Computed values

Crystal  Symmetry  Case  Method  Remark  Calculated E_gap [eV]  measured
tetragonal LaGeSn  No. 119  -  r²SCAN  -  0.00  -
monoclinic MgZnCd2O4  No. 6  (2+2) SL  PBE0@PBE  -  2.65  -
monoclinic Sn2GeSiO8  No. 6  -  GGA-PBEsol  -  1.53  -
monoclinic InGaAl2P4  No. 6  (1+1) SL  GW (G0W0@PBE)  -  2.05  -
Au3CuSn2Sb2  P2/m  1 + 1 superlattice  LDA (VWN)  -  0.00  -
antifluorite Na2Se  -  -  GW (G0W0@PBE)  -  3.69  -
rhombohedral CdZnSSe  No. 160  -  PBEsol0  -  2.63  Cd0.5Zn0.5S0.5Se0.5 (wurtzite, P63mc): band gap = 2.43 eV (film, 300 K, optical transmission)
trigonal ZnCdHg2S4  No. 156  (1+1) SL  GGA-PBE  -  0.37  -
tetragonal LiSc  No. 129  (4+4) SL  GGA-PBEsol  -  0.00  -
cubic perovskite AlLaO3  -  -  r2SCAN0+D4  -  5.97  AlLaO3 (perovskite, R-3c): band gap = 5.6 eV
tetragonal SnGeSTe  No. 99  -  GW (G0W0@PBE)  doubtful: the gap is so narrow that the bands may be crossed or inverted  0.14  -
Al2SeS  -  free-standing 2D crystal, 2L, θ = 0°, Se-over-hollow registry  HSE  -  2.49  -
trigonal HfGeSi4C6  No. 156  (1+1) SL  GGA-PBEsol  -  0.72  -
NbMoS4  P-6m2  -  WC  -  0.00  -
Bi2SeTe2  -  free-standing 2D crystal, two monolayers stacked with a 180° twist, tellurium above selenium  LDA  -  0.50  -
rhombohedral CdHgSSe  No. 160  -  PBE+D3(BJ)  -  0.00  -
Pb2Cd2Se2TeS  Pm  1 + 1 superlattice  HSE  -  0.93  -
rhombohedral ScTlSe2  No. 166  -  HSEsol  doubtful: the k-points may have missed a band edge, or a crossing of bands  1.05  -
MoS2  -  free-standing 2D crystal, 2L, θ = 0°, S-over-hollow registry  HSE  -  1.76  -
GaTe  -  free-standing 2D crystal  LDA  -  1.40  -
orthorhombic InAlSbP  No. 25  -  GW (G0W0@PBE)  -  0.79  -
monoclinic Ta2AsP  No. 8  -  WC  -  0.00  -
cubic BaSnO3  No. 221  -  HSE06@PBE  -  2.13  band gap = 2.95 eV (cubic perovskite, single crystal, optical transmission)
trigonal Cd2SeTe  No. 156  -  PBE+D3(BJ)  -  0.19  -